Simulation summary

crystal	symmetry	case	lab value	functional	remark	result
monoclinic MgZnSi2N4	P21	-	-	PET-OMAD-S+D3(BJ) (machine-learned potential)	-	cell volume per atom 10.3 Å³ per atom
rhombohedral Zn2HfSnO6	R3	+3% shear, axes [0001] and [11-20]	-	HSE06@PBE	-	theoretical minimum direct energy gap 4.272 eV
Hf2TiS6	-	two-dimensional (2D) nanosheet	-	r2SCAN meta-GGA	-	valence band maximum below the vacuum level 6.41 eV
rhombohedral In3GaO6	R3	-	-	GGA-PBE	-	electron effective mass m* 0.15 m₀
L10 CoNi	-	-	-	PET-OMat-S (machine-learned potential)	-	formation energy per atom 0.00 eV atom⁻¹
monoclinic TaNbP2	Cm	-	-	GGA-PBEsol	without LO-TO splitting	highest phonon wavenumber at q = 0 (without LO–TO splitting) 430 1/cm
rhombohedral Cd5S3Se2	R3m	-	-	r2SCAN meta-GGA	-	theoretical band gap 1.23 eV
chalcopyrite zinc tin phosphide	-	under uniaxial strain of +3% in the [001] direction, other dimensions fixed	unstrained ZnSnP2 (chalcopyrite, I-42d): band gap 1.66 eV (at Γ)	PBE0@PBE	-	theoretical band gap 2.06 eV
wurtzite tin carbide	-	-	-	GGA-PBEsol	-	cell volume per atom 15.9 Å³ per atom
hcp iridium	-	-	Ir (Fm-3m): volume 14.15 Å³/atom (diffraction)	GGA-PBE	-	cell volume per atom 14.6 Å³ per atom
W3GeSi5	Cm	-1.5% uniaxial strain along [010]	-	r2SCAN meta-GGA	-	cell parameter a 12.09 Å; unit cell dimension b 4.502 Å; unit-cell edge length c 4.558 Å; volumetric mass density 10.41 g/cm³; average nearest-neighbor distance ⟨d_NN⟩ 2.592 Å; shortest W–neighbor distance in the first coordination shell 2.591 Å
SrPbF4	P4/mmm	-	-	HSE06@PBE	-	theoretical minimum direct energy gap 6.441 eV
cubic magnesium oxide	F-43m	-	MgO (Fm-3m): volume 9.34 Å³/atom (diffraction)	CHGNet 0.3.0 (machine-learned potential)	-	cell volume per atom 12.5 Å³ per atom
trigonal Ga3AlAs4	P3m1	uniaxial strain ∥ [0001]: +0.75%	Ga0.75Al0.25As (alloy, F-43m): band gap 1.81 eV (film, 300 K, direct, reflectivity)	HSEsol	-	theoretical band gap 1.34 eV
SiC	R3m	-	SiC (α (hexagonal), P63mc): band gap 3.0 eV	r2SCAN meta-GGA	-	theoretical band gap 1.75 eV
hexagonal In2SeS	P-6m2	at a pressure of 0.5 GPa	-	PET-MAD-S 1.6+D3(BJ) (machine-learned potential)	-	cell volume per atom 27.3 Å³ per atom